DFT results

According to PBEsol, TiTaGe2Si2 [C2] has an a-axis length of 4.877 Å, a unit-cell edge length b of 8.422 Å, a c lattice constant of 4.984 Å, a D_calc of 7.997 g/cc, a mean nearest-neighbour (NN) spacing of 2.577 Å and a conventional unit cell angle β of 119.2 °. At the PBE level, fluorine at the oxygen position (FO) (site 1 of 6) in ordered Hf₀.₂₅Zr₀.₇₅O₂ [No. 25] (3.12% F doping) shows an a-axis length of 3.619 Å, a unit-cell edge length b of 7.279 Å, a c lattice constant of 5.255 Å, a doped-site bond distance d_avg, averaged over the 2 nearest neighbours of 2.206 Å and a relative change in mean atomic volume of 0.263 %. At the r2SCAN level, ordered Si₀.₅Ge₀.₃₇₅Sn₀.₁₂₅ [No. 156] shows an a-axis length of 3.987 Å and a c lattice constant of 13.18 Å. According to PBEsol, Fe substituting for Co (6-fold site) in Ti4Co7Ge6 [Im-3m] (1 in 14) has an a-axis length of 7.568 Å, a doped-site bond distance d_avg, averaged over the 6 nearest neighbours of 2.365 Å and a relative change in mean atomic volume of -0.102 %. According to PBE, cubic Laves phase Be₂Cu has an a-axis length of 6.022 Å. Experiment gives it a = 5.95 Å (Cu2Mg type (C15)). At the rev-vdW-DF2 level, ILuPTl [No. 160] shows an a-axis length of 4.064 Å, a c lattice constant of 25.56 Å, a D_calc of 7.321 g/cc, a mean nearest-neighbour (NN) spacing of 2.871 Å and a mean interlayer spacing ⟨d⟩ of 8.521 Å. At the PBE level, Al [Fm-3m] shows an a-axis length of 4.041 Å. In experiments on Al (Fm-3m), a = 4.04 Å. According to rev-vdW-DF2, ordered MoS₀.₅Se₀.₇₅Te₀.₇₅ [No. 156] has an a-axis length of 3.350 Å and a c lattice constant of 26.50 Å. At the r2SCAN level, KNaSe [No. 216] shows an a-axis length of 7.295 Å. According to PBE+D3(BJ), niobium at the tungsten position (NbW) in S₂W [No. 194] (substituted fraction x = 1/8) has an a-axis length of 3.178 Å, a c lattice constant of 11.98 Å, a doped-site bond distance d_avg, averaged over the 6 nearest neighbours of 2.435 Å and a relative change in mean atomic volume of 0.320 %. At the PBE level, CaAg4Bi2 [R-3m] shows an a-axis length of 4.860 Å and a c lattice constant of 24.47 Å. According to PBE, LaO₉Y₅ [No. 8] has an a-axis length of 14.12 Å, a unit-cell edge length b of 3.551 Å, a c lattice constant of 8.745 Å and a conventional unit cell angle β of 99.44 °. According to PBEsol, iodine at the tellurium position (ITe) (3-fold site) in Ge₂SeSnTe₂ [No. 156] (substituted fraction x = 1/8) has an a-axis length of 4.178 Å, a c lattice constant of 10.61 Å, a doped-site bond distance d_avg, averaged over the 3 nearest neighbours of 3.042 Å and a relative change in mean atomic volume of 0.866 %. According to PBE, Co₂O₅Sr₂ [No. 123] has an a-axis length of 5.528 Å and a c lattice constant of 3.696 Å. According to r2SCAN, tin at the titanium position (SnTi) (site 2 of 2) in ordered Zr₀.₅Ti₀.₅N [No. 65] (25% Sn doping) has an a-axis length of 8.977 Å, a unit-cell edge length b of 12.73 Å, a c lattice constant of 3.158 Å, a doped-site bond distance d_avg, averaged over the 6 nearest neighbours of 2.215 Å and a relative change in mean atomic volume of 3.749 %. According to PBE, indium at the tin position (InSn) in a sheet of Se₆Sn₂Ti (substituted fraction x = 1/6) has an a-axis length of 3.730 Å, a unit-cell edge length b of 19.89 Å, a vertical distance between the top and bottom atoms of 3.384 Å, a doped-site bond distance d_avg, averaged over the 6 nearest neighbours of 2.793 Å and a relative change in area per atom of -0.350 %. According to PBEsol, FK [No. 225] has an a-axis length of 5.299 Å, a D_calc of 2.593 g/cc, a mean nearest-neighbour (NN) spacing of 2.650 Å and a min. internuclear distance of 2.650 Å. Measurements on FK (Fm-3m) find a = 5.344 Å (NaCl structure, 298 K) and a density of 2.48 g/cm³ (carobbiite). According to rev-vdW-DF2, tin at the lead position (SnPb) in alpha-OPb [No. 129] (substituted fraction x = 1/16) has an a-axis length of 4.019 Å, a doped-site bond distance d_avg, averaged over the 4 nearest neighbours of 2.216 Å and a relative change in mean atomic volume of -0.841 %. At the PBE level, iron at the cobalt position (FeCo) in C15 Co₂Ta [No. 227] (substituted fraction x = 1/16) shows an a-axis length of 6.724 Å, a doped-site bond distance d_avg, averaged over the 6 nearest neighbours of 2.362 Å and a relative change in mean atomic volume of 0.291 %. At the PBEsol level, anti-rutile NTi₂ shows an a-axis length of 4.904 Å, a c lattice constant of 3.003 Å, a D_calc of 5.047 g/cc, a mean nearest-neighbour (NN) spacing of 2.059 Å and a min. internuclear distance of 2.059 Å. As measured, it has a = 4.945, c = 3.034 Å (database) and a density of 4.913 g/cm³ (X-ray density). At the LDA level, α-quartz GeO₂ shows an a-axis length of 4.877 Å, a c lattice constant of 5.641 Å, a D_calc of 4.486 g/cc, a mean nearest-neighbour (NN) spacing of 1.755 Å and a min. internuclear distance of 1.755 Å. In experiments on it, a = 4.987, c = 5.652 Å (α-quartz type, 299 K) and the density is 4.228 g/cm³ (hexagonal, α-quartz type). At the PBEsol level, hafnium at the niobium position (HfNb) in ordered LiTa₀.₅Nb₀.₅O₃ [No. 146] (substituted fraction x = 1/4) shows an a-axis length of 5.151 Å, a c lattice constant of 13.86 Å, a doped-site bond distance d_avg, averaged over the 6 nearest neighbours of 2.059 Å and a relative change in mean atomic volume of 1.040 %. According to PBEsol, Pb substituting for In in Mo3InTe3 [P63/m] (1 in 4) has an a-axis length of 9.282 Å, a c lattice constant of 4.553 Å, a doped-site bond distance d_avg, averaged over the 9 nearest neighbours of 3.451 Å and a relative change in mean atomic volume of -1.058 %. At the r2SCAN level, ordered Mg₀.₅Zn₀.₅S₀.₅Se₀.₅ [No. 156] shows an a-axis length of 3.998 Å, a c lattice constant of 13.12 Å, a D_calc of 3.671 g/cc, a mean nearest-neighbour (NN) spacing of 2.407 Å and a min. internuclear distance of 2.333 Å. According to PBE+D3(BJ), Sb₂Te₃ [No. 166] has an a-axis length of 4.264 Å, a c lattice constant of 29.75 Å, a D_calc of 6.661 g/cc, a mean nearest-neighbour (NN) spacing of 3.029 Å and a mean interlayer spacing ⟨d⟩ of 9.916 Å. Measurements on Sb2Te3 (R-3m) find a = 4.25, c = 30.4 Å (tetradymite type, hexagonal axes) and a density of 6.29 g/cm³ (solid at its melting point). According to PBEsol, AlCoFeNi [No. 99] has an a-axis length of 2.877 Å, a c lattice constant of 5.521 Å, a D_calc of 7.282 g/cc, a mean nearest-neighbour (NN) spacing of 2.439 Å and a min. internuclear distance of 2.415 Å. At the LDA level, Ga5As4Sb [Cm] shows an a-axis length of 6.986 Å, a unit-cell edge length b of 4.034 Å and a c lattice constant of 16.64 Å. According to LDA, nitrogen at the carbon position (NC) (5-fold site) in Al₃C₃In [No. 187] (4.76% N doping) has an a-axis length of 3.369 Å, a c lattice constant of 9.375 Å, a doped-site bond distance d_avg, averaged over the 5 nearest neighbours of 2.036 Å and a relative change in mean atomic volume of -0.659 %. At the PBE level, rock-salt TaC [Fm-3m] shows an a-axis length of 4.479 Å, a D_calc of 14.27 g/cc, a mean nearest-neighbour (NN) spacing of 2.239 Å and a mean C–neighbor distance (6 nearest neighbors) of 2.239 Å. Measurements on it find a = 4.455 Å (rock-salt (B1), most probable value of several determinations) and a density of 14.5 g/cm³ (cubic, 293 K). At the PBE level, nitrogen at the oxygen position (NO) (site 2 of 5) in ordered Ge₀.₅Si₀.₅O₂ [No. 5] (4.17% N doping) shows an a-axis length of 7.057 Å, a unit-cell edge length b of 7.974 Å, a c lattice constant of 7.059 Å, a doped-site bond distance d_avg, averaged over the 2 nearest neighbours of 1.712 Å and a relative change in mean atomic volume of -0.657 %. At the PBEsol level, Al₄CuRu [No. 123] shows an a-axis length of 4.267 Å and a c lattice constant of 5.396 Å. According to PBE, tetragonal InTe has an a-axis length of 8.629 Å and a c lattice constant of 7.231 Å. Experiment gives it a = 8.44, c = 7.2 Å (tetragonal).